Measurements on KO (Cmce) find a volume of 19.10 Å³/atom (diffraction). When potassium peroxide [P-6m2] is calculated with SG4, the volume is 19 Å³ per atom.
We ran TPSS on ordered Ba0.5Sr0.5InO3 [Fm-3m] (remark: doubtful: the cell and its end members may not have kept one structure) and found that its energy of mixing from BaInO3 and SrInO3 in the Pm-3m structure is 2.417 meV/atom.
When In2AgNiPd [P3m1] (at 4 GPa) is calculated with DFT (LDA), the density of states within about 0.2 eV of the Fermi level is 0.500 states/eV per atom.
When Be3HgS2Te2 [Cm] is calculated with HISS, the computed band gap is 0.0 eV.
We ran DFT-HSE06 on Cr5Ti [C2/m] and found that its volume is 12 Å³ per atom.
We ran DFT-r2SCAN on ordered GaAs0.5Sb0.5 [P-4m2] (+0.75% (001) biaxial strain) (remark: without LO-TO splitting) and found that its top optical phonon is 253 cm⁻¹.
Measurements on Cd0.25Zn0.75S (alloy, P63mc) find a band gap of 3.2 eV (film, optical absorption). We ran WC on ordered Cd0.25Zn0.75S [Amm2] (+1.6% (001) biaxial strain) and found that its computed smallest direct gap is 1.488 eV.
We ran r2SCAN+D3(BJ) on Pt2SnS2Te4 [C2/m] and found that its density of states within about 0.4 eV of the Fermi level is 0.242 states/eV per atom and its highest zone-centre vibration of the computed cell is 282.2 cm⁻¹.
We ran DFT-r2SCAN on magnesium boron nitride [P4/mmm] ([001] axis strained uniaxially by +2%) (remark: without LO-TO splitting) and found that its top optical phonon is 1759 cm⁻¹.
We ran v2-sregTM on Pt5Fe4 [I4/mmm] and found that its net moment is 1.5 μB per atom.
When PbCd3Se4 [R3m] is calculated with DFT-HSE06 (remark: without LO-TO splitting), the top optical phonon is 192 cm⁻¹.
When La4Ni3PtZn2 [Cm] is calculated with DFT-r2SCAN, the bulk modulus is 80 GPa.
When Al2GaN3 [I4/mmm] is calculated with DFT-PBEsol (remark: without LO-TO splitting), the top optical phonon is 709 cm⁻¹.
We ran DFT-PBEsol on ilmenite-type zinc metastannate ([0001] axis strained uniaxially by +2.4%) (remark: without LO-TO splitting) and found that its top optical phonon is 599 cm⁻¹.
When ordered SnPbSTe0.5Se0.5 [Pm] is calculated with rVV10 (remark: without LO-TO splitting), the top optical phonon is 241 cm⁻¹.
When AsOF [Pna21] ([001] axis strained uniaxially by +3%) is calculated with r2SCAN+D3(BJ) (remark: without LO-TO splitting), the top optical phonon is 808 cm⁻¹.
We ran DFT (LDA) on NiPd2Sn [P4/mmm] and found that its volume is 14 Å³ per atom.
When NiCo2Sc3 [P4/mmm] is calculated with DFT-HSE06, the net moment is 0.2 μB per atom.
When CdAuNi2 [P4/mmm] ([100] axis strained uniaxially by +0.5%) is calculated with WC, the density of states within about 0.2 eV of the Fermi level is 0.996 states/eV per atom and the mean Fermi velocity is 2.844 10⁵ m/s.
We ran optB88-vdW on 1T-silicon ditelluride [P-3m1] ([11-20] axis strained uniaxially by +1%) and found that its volume is 29 Å³ per atom.
When Ru2V [Immm] (+1.6% (100) biaxial strain) is calculated with OFR2, the computed band gap is 0.0 eV.
We ran rVV10 on TaTi3Se6Te2 [P2/m] and found that its density of states within about 0.4 eV of the Fermi level is 0.514 states/eV per atom, its shear modulus (Hill average) is 23.59 GPa, its Young's modulus (Hill average) is 58.37 GPa and its Poisson's ratio (Hill average) is 0.237.
We ran DFT-PBEsol on Cu2LaMg [Fm-3m] (+2.4% (111) biaxial strain) and found that its density of states within about 0.2 eV of the Fermi level is 0.745 states/eV per atom, its mean Fermi velocity is 4.112 10⁵ m/s and its mean in-plane stress, positive in tension is 1.804 GPa.
When ScCuGa2 [R-3m] is calculated with DFT-r2SCAN, the lattice constant a is 4.050 Å, the lattice constant c is 14.22 Å, the density is 6.115 g/cm³ and the mean distance to the nearest neighbour is 2.551 Å.